Computed values

In the lab, MoS2 (2H monolayer, P63/mmc) shows an ionisation energy of 6.02 eV (monolayer, UPS). DFT (LDA) predicts that a sheet of 3R-MoS2 [R3m] (5 layers) (remark: doubtful) has an ionization potential (IP) of 4.97 eV.